Calculated properties

Compound  Symmetry  System  Theory  Remark  Result  experiment
AuRb<sub>4</sub>Br<sub>3</sub>  Cmmm, No. 65  neutral bromine vacancy (V<sub>Br</sub>) (site 2 of 2), 32-atom cell  PBEsol  -  calculated widest gap near the Fermi level 2.825 eV; calculated gap between filled and empty levels 0.212 eV  -
YAlO3  Pnma  Sn substituting for Y, 1 in 8  HSE06  -  calculated widest gap near the Fermi level 3.088 eV; calculated gap between filled and empty levels 1.205 eV; net spin moment of the cell 1 μB; largest spin moment on one atom 0.248 μB  -
Ga6NP3As2  Pm  -  HSE06  -  calculated widest gap near the Fermi level 0.303 eV; calculated gap between filled and empty levels 0.303 eV  -
NiO  R-3m  V substituting for Ni, 1 in 26  DSH  -  calculated widest gap near the Fermi level 3.528 eV; calculated gap between filled and empty levels 0.915 eV; net spin moment of the cell 1 μB; largest spin moment on one atom 2.329 μB  undoped NiO (R-3m): band gap 3.5 eV (4 K, optical reflectivity)
NaLi₂AsO₄  Pmn2₁, No. 31  -  PBEsol  -  calculated widest gap near the Fermi level 4.106 eV; calculated gap between filled and empty levels 4.106 eV  -
ilmenite cadmium metastannate  -  scandium dopant on a tin site (Sc<sub>Sn</sub>), 1 in 8  HSE06  -  calculated widest gap near the Fermi level 2.563 eV; calculated gap between filled and empty levels 0.000 eV; net spin moment of the cell 1 μB; largest spin moment on one atom 0.180 μB  undoped CdSnO3 (ilmenite, R-3): band gap 3.07 eV
BeCdZn2S4  Cm  -  DD-r2SCANH  -  calculated widest gap near the Fermi level 3.636 eV; calculated gap between filled and empty levels 3.636 eV  -
Cu<sub>2</sub>Sc<sub>2</sub>Ba<sub>3</sub>O<sub>5</sub>S<sub>2</sub>  I4/mmm, No. 139  cadmium dopant on a copper site (Cd<sub>Cu</sub>), 1 in 4  HSE06  doubtful: a hybrid seldom loses a moment, so this one has probably kept a false state from its start  calculated widest gap near the Fermi level 2.306 eV; calculated gap between filled and empty levels 0.000 eV; net spin moment of the cell 0.000 μB; largest spin moment on one atom 0.000 μB  undoped Cu2Sc2Ba3O5S2 (I4/mmm): band gap 3.24 eV (powder, diffuse reflectance)
LaGe<sub>2</sub>NbO<sub>8</sub>  I-4, No. 82  -  HSE06  -  calculated widest gap near the Fermi level 4.120 eV; calculated gap between filled and empty levels 4.120 eV  -
MnFrF<sub>3</sub>  Pm-3m, No. 221  iron dopant on a manganese site (Fe<sub>Mn</sub>), 1 in 6  HSE06  -  calculated widest gap near the Fermi level 4.026 eV; calculated gap between filled and empty levels 4.026 eV; net spin moment of the cell 1 μB; largest spin moment on one atom 4.505 μB  -
Na₂CaSnBr₆  #146  Hg atom occupying a Na lattice site (site 2 of 2), sublattice concentration 1/6  HSE06  -  calculated widest gap near the Fermi level 1.937 eV; calculated gap between filled and empty levels 1.077 eV; net spin moment of the cell 1 μB; largest spin moment on one atom 0.427 μB  -
platinum pernitride  Pa-3, No. 205  tin dopant on a platinum site (Sn<sub>Pt</sub>), 1 in 8  DD-r2SCANH  -  calculated widest gap near the Fermi level 1.636 eV; calculated gap between filled and empty levels 1.636 eV  -
ZnHgCd<sub>2</sub>S<sub>4</sub>  P1, No. 1  -  HSE06  -  calculated widest gap near the Fermi level 1.697 eV; calculated gap between filled and empty levels 1.697 eV  -
Al<sub>3</sub>In<sub>2</sub>P<sub>2</sub>As<sub>3</sub>  Cm, No. 8  -  PBEsol  -  calculated widest gap near the Fermi level 1.209 eV; calculated gap between filled and empty levels 1.209 eV  -
Pb<sub>5</sub>S<sub>2</sub>SeTe<sub>2</sub>  Imm2, No. 44  -  rVV10  -  calculated widest gap near the Fermi level 0.305 eV; calculated gap between filled and empty levels 0.305 eV  -
AgNCO  Cmcm  Li substituting for Ag, 1 in 8  TM  -  calculated widest gap near the Fermi level 2.355 eV; calculated gap between filled and empty levels 2.355 eV  undoped AgNCO (Cmcm): optical gap 4.0 eV (optical)
ZrIn<sub>3</sub>Y<sub>3</sub>Te<sub>8</sub>  R-3m, No. 166  -  HISS  -  calculated widest gap near the Fermi level 0.268 eV; calculated gap between filled and empty levels 0.268 eV  -
AlGa<sub>5</sub>N<sub>6</sub>  Pmm2, No. 25  neutral oxygen interstitial defect (O<sub>i</sub>), 48-atom cell  LDA  -  calculated widest gap near the Fermi level 1.885 eV; calculated gap between filled and empty levels 1.885 eV  -
chalcopyrite silver indium telluride  -  -  HSE12s  -  calculated widest gap near the Fermi level 1.035 eV; calculated gap between filled and empty levels 1.035 eV  band gap 0.96 eV
ordered Hf<sub>0.75</sub>Ti<sub>0.25</sub>S<sub>2</sub>  R-3m, No. 166  -  HSE06+D3(BJ)  -  calculated widest gap near the Fermi level 1.136 eV; calculated gap between filled and empty levels 1.136 eV  -
δ-strontium metasilicate  -  -  r2SCAN  -  calculated widest gap near the Fermi level 5.127 eV; calculated gap between filled and empty levels 5.127 eV  -
monoclinic zinc molybdate  -  phosphorus dopant on an oxygen site (P<sub>O</sub>) (3-fold site), 1 in 32  r2SCAN  -  calculated widest gap near the Fermi level 1.072 eV; calculated gap between filled and empty levels 0.000 eV  undoped ZnMoO4 (wolframite, P2/c): band gap 3.22 eV
Cu<sub>2</sub>SrO<sub>2</sub>  I4<sub>1</sub>/amd, No. 141  niobium dopant on a strontium site (Nb<sub>Sr</sub>), 1 in 6  HSE06  -  calculated widest gap near the Fermi level 0.619 eV; calculated gap between filled and empty levels 0.000 eV  undoped Cu2SrO2 (tetragonal, I41/amd): optical gap 3.3 eV (direct, approximate)
3R-copper aluminum oxide  -  iron dopant on a copper site (Fe<sub>Cu</sub>), 14.3% Fe  HSE06  doubtful  calculated widest gap near the Fermi level 2.057 eV  -
scandium(III) sulfide  Fddd, No. 70  gold dopant on a scandium site (Au<sub>Sc</sub>) (site 1 of 2), 1 in 16  DD-r2SCANH  -  calculated widest gap near the Fermi level 1.852 eV; calculated gap between filled and empty levels 1.852 eV  undoped Sc2S3 (Fddd): band gap 2.8 eV
orthorhombic lanthanum tantalate  -  carbon dopant on an oxygen site (C<sub>O</sub>) (site 1 of 4), 6.25% C  HISS  -  calculated widest gap near the Fermi level 3.238 eV; calculated gap between filled and empty levels 3.238 eV; net spin moment of the cell 2 μB; largest spin moment on one atom 1.117 μB  -
BiLi<sub>6</sub>KO<sub>6</sub>  R-3m, No. 166  antimony dopant on a bismuth site (Sb<sub>Bi</sub>), 1 in 4  HSE06  -  calculated widest gap near the Fermi level 3.383 eV; calculated gap between filled and empty levels 3.383 eV  -
Zn<sub>2</sub>Si<sub>33</sub>C<sub>35</sub>  P1, No. 1  close pair  HSE06  -  calculated widest gap near the Fermi level 2.148 eV  -
AlGa<sub>3</sub>AsSb<sub>3</sub>  Pmm2, No. 25  lead dopant on a gallium site (Pb<sub>Ga</sub>) (next to 4 Sb), 1 in 12  HSE06  -  calculated widest gap near the Fermi level 0.521 eV; calculated gap between filled and empty levels 0.000 eV  -
chalcopyrite CdGeP2  I-42d  -  CAM-B3LYP  -  calculated widest gap near the Fermi level 4.043 eV; calculated gap between filled and empty levels 4.043 eV  band gap 1.8 eV
johachidolite AlCaB<sub>3</sub>O<sub>7</sub>  -  neutral calcium vacancy (V<sub>Ca</sub>), 48-atom cell  DSH  -  calculated widest gap near the Fermi level 6.885 eV; calculated gap between filled and empty levels 1.350 eV; net spin moment of the cell 2 μB; largest spin moment on one atom 0.347 μB  -
pyrope (Al<sub>2</sub>Mg<sub>3</sub>Si<sub>3</sub>O<sub>12</sub>)  -  -  HSE06  -  calculated widest gap near the Fermi level 7.058 eV; calculated gap between filled and empty levels 7.058 eV  band gap 8.7 eV (pyrope, 300 K, normal-incidence specular reflectance)